Computed values

With r2SCAN+rVV10, we obtain for MgGe2Se5 (P2_1, monoclinic) an energy of formation of -0.55 eV per atom.
Calculations on NbRuLi2O6 (P2/c, monoclinic) with HSE06 yield a calculated band gap of 2.49 eV.
With r2SCAN, we obtain for ordered In0.4Al0.6N (Pna2_1, orthorhombic) a calculated least direct gap of 2.44 eV.
Calculations on TiZnSb2O6 (P1, triclinic) with r2SCAN+rVV10 yield an energy of formation of -2.02 eV per atom.
Calculations on iron telluride (I-4m2, tetragonal) with r2SCAN yield a volume of 28.1 Å³ per atom. When FeTe (P63/mmc) is measured, the volume is 17.67 Å³/atom (diffraction).
With r2SCAN+U+rVV10, we obtain for Cu2OF2 (C2/c, monoclinic) a largest atomic moment of 0.70 μB, a magnetisation of 0.00 T and a lead of parallel spins over the best other order of -32 meV per magnetic atom.
Calculations on Th9La3Sb13Te3 (R3, rhombohedral) with r2SCAN+rVV10 yield a net moment of 0.00 μB per atom.
With r2SCAN+U, we obtain for GaFe3O6 (Cm, monoclinic) a largest atomic moment of 3.97 μB, a magnetisation of 0.53 T and a lead of parallel spins over the best other order of -177 meV per magnetic atom.
Calculations on CdCaTe2 (P-42_1m, tetragonal) with r2SCAN yield a bulk modulus of 31 GPa.
Calculations on HfNb5C4 (C2/m) with r2SCAN yield a density of 8.59 g/cm³, an energy above competing phases of 70 meV/atom, a cohesive energy of 7.55 eV/atom and a states at Fermi level of 0.37 per eV per atom.
Calculations on Ba5Ru2O11 (C2/c, monoclinic) with r2SCAN yield a largest atomic moment of 1.42 μB, a magnetisation of 0.00 T and a lead of parallel spins over the best other order of -36 meV per magnetic atom.
With r2SCAN, we obtain for Cr6Ti5MgGe6 (Amm2, orthorhombic) a largest atomic moment of 2.60 μB, a magnetisation of 0.50 T, a size of the spin polarisation at Fermi level of 14 % and a lead of parallel spins over the best other order of 53 meV per magnetic atom.
Calculations on Co3VY (Pmmn, orthorhombic) with r2SCAN (remark: the magnetic order is undecided) yield a net moment of 0.84 μB per atom.
Calculations on Ti4Mn3Li8O15 (Cm, monoclinic) with r2SCAN+U yield a volume of 9.6 Å³ per atom.
Calculations on HfRu2Te6 (Pnnm) with r2SCAN+rVV10 yield an energy of formation of -0.43 eV per atom.
With r2SCAN+rVV10, we obtain for Pt2O5Se (Ibam, orthorhombic) a density of 8.53 g/cm³, an energy above competing phases of 87 meV/atom and a cohesive energy of 4.25 eV/atom.
With r2SCAN+rVV10, we obtain for V3Se5 (C2/c, monoclinic) a net moment of 0.63 μB per atom.
Calculations on HfGaSbO6 (Pc, monoclinic) with r2SCAN+rVV10 yield an energy of formation of -2.51 eV per atom.
Calculations on the (001) surface of Ca2NiCoN2 (P42/mnm) with PBEsol yield a surface energy of 1.43 J/m².
With r2SCAN, we obtain for MnMo3 (P4/mmm, tetragonal) a density of 9.47 g/cm³, an energy above competing phases of 104 meV/atom, a cohesive energy of 4.93 eV/atom and a states at Fermi level of 0.73 per eV per atom.
Calculations on Fe4ScSi2 (Pnnm, orthorhombic) (non-spin-polarized) with r2SCAN yield an energy of formation of -0.13 eV per atom.
Calculations on Mn2CaSi2 (I4/mmm, tetragonal) with r2SCAN yield an energy of formation of -0.49 eV per atom.
With r2SCAN, we obtain for V2Nb3Te4 (Cm, monoclinic) a largest atomic moment of 2.17 μB, a magnetisation of 0.00 T, a size of the spin polarisation at Fermi level of 0.00 % and a lead of parallel spins over the best other order of -118 meV per magnetic atom.
Calculations on a (0 0 1)-oriented Tl6Se2S surface (C2/m, monoclinic) with r2SCAN+rVV10 yield a surface energy of 0.32 J/m².